Calculated properties

At the SevenNet-l3i5 (machine-learned potential) level, TiNiPtAl (F-43m, #216) (external pressure of 8 GPa) (remark: without LO-TO splitting) shows a maximum zone-center phonon frequency (no LO-TO splitting) of 276 cm⁻¹.
According to PET-OMat-S (machine-learned potential), Eu4CdSTe4 (R3m, #160) (remark: without LO-TO splitting) has a maximum zone-center phonon frequency (no LO-TO splitting) of 187 cm⁻¹.
According to PBEsol, Mg3Zn4S5Se2 (R3m, #160) (applied [0001]–[11-20] shear of +1.2%) (remark: without LO-TO splitting) has a maximum zone-center phonon frequency (no LO-TO splitting) of 396 cm⁻¹.
At the PBEsol level, ScAg5Si (P4/mmm, #123) (remark: without LO-TO splitting) shows a maximum zone-center phonon frequency (no LO-TO splitting) of 277 cm⁻¹.
At the r2SCAN level, TlAlPAs (R3m, #160) (in the unit cell of InAlPAs) (remark: without LO-TO splitting) shows a maximum zone-center phonon frequency (no LO-TO splitting) of 448 cm⁻¹.
At the r2SCAN level, Cs2LiAgThO4 (Cm, #8) (in the unit cell of Rb2LiAgThO4) (remark: without LO-TO splitting) shows a maximum zone-center phonon frequency (no LO-TO splitting) of 620 cm⁻¹.
At the r2SCAN level, wolframite nickel(II) tungstate (remark: not the ground state; without LO-TO splitting) shows a maximum zone-center phonon frequency (no LO-TO splitting) of 876 cm⁻¹. Experimentally, it has a highest zone-centre phonon of 887 cm⁻¹ (powder, Raman scattering).
At the PBE0 level, InAl3Sb4 (P3m1, #156) (+3% biaxial strain in (11-20), no Poisson relaxation) (remark: without LO-TO splitting) shows a maximum zone-center phonon frequency (no LO-TO splitting) of 308 cm⁻¹.
At the BEEF-vdW level, L12 PtPd3 (remark: without LO-TO splitting) shows a maximum zone-center phonon frequency (no LO-TO splitting) of 202 cm⁻¹.
According to PET-OMat-S (machine-learned potential), HfCuSn (F-43m, #216) (remark: without LO-TO splitting) has a maximum zone-center phonon frequency (no LO-TO splitting) of 193 cm⁻¹.
According to PBEsol, Hg5S2SeTe2 (R3m, #160) (remark: without LO-TO splitting) has a maximum zone-center phonon frequency (no LO-TO splitting) of 258 cm⁻¹.
According to r2SCAN, Ba2Sr2AsSbBr2 (P2/m) (remark: without LO-TO splitting) has a maximum zone-center phonon frequency (no LO-TO splitting) of 145 cm⁻¹.
According to Stillinger-Weber (force field), Hg3SeTe2 (I-4m2, #119) (ε = -2.25% along [100], all other strain components zero) (remark: without LO-TO splitting) has a maximum zone-center phonon frequency (no LO-TO splitting) of 207 cm⁻¹.
According to PBEsol, LN-type zinc metatitanate (+3% biaxial strain in (0001), no Poisson relaxation) (remark: without LO-TO splitting) has a maximum zone-center phonon frequency (no LO-TO splitting) of 723 cm⁻¹.
At the PBEsol level, In4S2Te3Se (P1, #1) (under biaxial strain of -1% in the (010) plane) (remark: without LO-TO splitting) shows a maximum zone-center phonon frequency (no LO-TO splitting) of 324 cm⁻¹.
At the PET-OMAD-S (machine-learned potential) level, TiNb2V2N5 (P3m1, #156) (remark: without LO-TO splitting) shows a maximum zone-center phonon frequency (no LO-TO splitting) of 645 cm⁻¹.
At the MACE-MPA-0 (machine-learned potential) level, SrRu2S4O2 (C2, #5) (remark: doubtful: it relaxed to a cell whose proportions differ from the given one's by over 8%; without LO-TO splitting) shows a maximum zone-center phonon frequency (no LO-TO splitting) of 434 cm⁻¹.
According to MACE-MPA-0 (machine-learned potential), CaHfGeO5 (C2/c, #15) (remark: without LO-TO splitting) has a maximum zone-center phonon frequency (no LO-TO splitting) of 831 cm⁻¹.
At the r2SCAN level, MgSc2SiN4 (I-42m, #121) (in the unit cell of MgGa2SiN4) (remark: without LO-TO splitting) shows a maximum zone-center phonon frequency (no LO-TO splitting) of 886 cm⁻¹.
According to r2SCAN, BaPbSO6 (P312, #149) (remark: without LO-TO splitting) has a maximum zone-center phonon frequency (no LO-TO splitting) of 708 cm⁻¹.
According to r2SCAN, layered hexagonal MgMoN2 (under biaxial strain of +1.5% in the (10-10) plane) (remark: without LO-TO splitting) has a maximum zone-center phonon frequency (no LO-TO splitting) of 771 cm⁻¹.
At the r2SCAN level, Ba3Mg2As4 (C2/m, #12) (remark: without LO-TO splitting) shows a maximum zone-center phonon frequency (no LO-TO splitting) of 275 cm⁻¹.
According to GFN1-xTB (tight binding), Ge3Si2C (I-4m2, #119) (remark: without LO-TO splitting) has a maximum zone-center phonon frequency (no LO-TO splitting) of 435 cm⁻¹.
According to r2SCAN, AuSn2 (R-3m, #166) (remark: without LO-TO splitting) has a maximum zone-center phonon frequency (no LO-TO splitting) of 105 cm⁻¹.